First-principles data

crystal & space group & case & experiment & method & remark & result \\
\hline
willemite-II Si3N4 & I-43d & neutral Si vacancy, 28-atom cell, Si-rich & - & rSCAN & doubtful: it includes the strain energy of another functional's geometry & formation enthalpy 10.64 eV \\
CoNiAl₂ & P4/mmm & cobalt-site zinc, 1/8 substitution & - & GGA-PBEsol & - & unit-cell parameter a 2.864 Å; unit-cell parameter c 5.693 Å; average nearest-neighbor distance at the 8-coordinate dopant site 2.527 Å; ΔV_atom/V_atom 1.661 % \\
BaTa2O6 & Pbam & - & - & GGA-PBEsol & doubtful & average electron effective mass 2.15 m_0 \\
(0001) α-quartz germanium dioxide surface & P3₂21 & 5.7 Å thick & - & rigid-ion Morse (force field) & - & γ_surf 2.29 J/m² \\
CdO & - & (10-10) film, about 12 Å thick, with Mg for the outermost Cd & - & HSE06@PBE & - & ionisation energy 6.25 eV \\
SnGeSi₄N₈ & Pm & nitrogen-site carbon (site 3 of 8), 1/16 substitution & - & SevenNet-l3i5 (machine-learned potential) & - & substitution energy E_sub 3.11 eV \\
(100) orthorhombic nickel monosilicide surface & Pnma & 15.3 Å thick & - & LDA & doubtful: it includes the strain energy of another functional's geometry & γ_surf 2.59 J/m² \\
(100) RuPt surface & Pmn2₁ & 6.8 Å thick & - & PET-OMat-S (machine-learned potential) & - & γ_surf 2.45 J/m² \\
Ag₂PAs₂Br & Pmn2₁ & - & - & PET-OMat-S (machine-learned potential) & - & bulk elastic modulus 36 GPa \\
1T-tin diselenide & P3̄m1 & two-dimensional (2D) nanosheet, 4-layer slab & bulk SnSe2 (P-3m1): band gap 1.02 eV & HSEsol & - & calculated band gap 1.18 eV \\
chromium sulfide bromide & Pmmn & - & ordered moment 3.09 μB (orthorhombic FeOCl-type, for Cr, 1.8 K, neutron powder diffraction) & r²SCAN & - & max. atomic spin moment m_s 2.821 μ_B \\
BaSrF4 & P4/mmm & - & - & PET-MAD-S 1.6+D3(BJ) (machine-learned potential) & - & cell volume per atom 17.8 Å^3/atom \\